With GLLB-SC, we obtain for B2PAs [P-4m2] (+1.5% shear strain between [100] and [001]) a calculated E_gap of 1.51 eV.
With DD-RSH-CAM, we obtain for KRbLaYTe4 [P2/m] (+1.6% biaxial strain in the (001) plane, other dimensions held) a calculated E_gap of 2.64 eV.
With rSCAN, we obtain for KAgSiF6 [P312] a calculated E_gap of 3.83 eV.
With SOGGA11, we obtain for SrAu2Sn [R-3m] a calculated E_gap of 0.00 eV.
Calculations on ScGaN2 [P2/m] (+2.4% biaxial strain in the (100) plane, other dimensions held) with PBEsol yield a calculated E_gap of 1.15 eV.
With PBEsol, we obtain for SnTiGe2Te2 [P4mm] (-1.2% uniaxial strain along [001]) a calculated E_gap of 0.00 eV.
With LDA (VWN), we obtain for VNb [Cmmm] a calculated E_gap of 0.00 eV.
With vdW-DF-cx, we obtain for Ta3NbSe8 [R-3m] a calculated E_gap of 0.00 eV.
Calculations on RbCsY2Se4 [P-6m2] with LDA yield a calculated E_gap of 1.82 eV.
Calculations on magnesium cyanamide [R-3m] (+2% biaxial strain in the (0001) plane, other dimensions held) with GW (G0W0@PBEsol) yield a calculated E_gap of 6.05 eV.
With HSE06, we obtain for HfVO4 [I41md] (remark: doubtful) a calculated E_gap of 2.17 eV.
With PBEsol, we obtain for Cs4OCl2 [I4/mmm] (remark: doubtful) a calculated E_gap of 0.62 eV.
Calculations on HfZrS4 [P2/m] (-0.8% biaxial strain in the (001) plane) with LDA yield a calculated E_gap of 0.69 eV.
As measured, unstrained GaTaO4 (P2/c) has a band gap of 4.61 eV (powder, diffuse reflectance). Calculations on wolframite-type gallium tantalate [P2/c] (-1% uniaxial strain along [100]) with LDA yield a calculated E_gap of 3.42 eV.
With GW (G0W0@PBEsol), we obtain for LiSrAs [P-6m2] (on the lattice of LiBaAs) a calculated E_gap of 0.98 eV.
With LDA (VWN), we obtain for L21 HfCo2Ga (-3% uniaxial strain along [111]) a calculated E_gap of 0.00 eV.
Experiment gives unstrained Al5C3N (alloy, P63/mmc) a band gap of 2.2 eV. Calculations on Al5C3N [P63mc] (+3% biaxial strain in the (10-10) plane) with HSE06 yield a calculated E_gap of 1.29 eV.
With r2SCAN, we obtain for FrAgCu2TeSe [C2/m] (2 + 2 superlattice) a calculated E_gap of 1.59 eV.
With HSE06, we obtain for Zn5S2SeTe2 [Cm] (+1% biaxial strain in the (001) plane) a calculated E_gap of 1.96 eV.
With PBEsol, we obtain for Ag2Al [Cm] a calculated E_gap of 0.00 eV.
Experimentally, unstrained AlP (zincblende, F-43m) has a band gap of 2.45 eV (298 K, indirect). Calculations on wurtzite AlP [P63mc] (+1% biaxial strain in the (0001) plane) with r2SCAN yield a calculated E_gap of 2.28 eV.
When Al0.25Ga0.75N (alloy) is measured, the optical gap is 4.2 eV (film, nanostructure, 10 K, approximate absorption edge, waveguide layer in GaN quantum dot heterostructure, photoluminescence excitation). With B1WC, we obtain for Ga3AlN4 [I-42m] (-4.5% uniaxial strain along [001]) a calculated E_gap of 3.48 eV.
Calculations on Al2Se5 [I4/m] with SCAN+rVV10 yield a calculated E_gap of 1.95 eV.
Calculations on MgCd4Te5 [I-4m2] with HSE06 yield a calculated E_gap of 1.82 eV.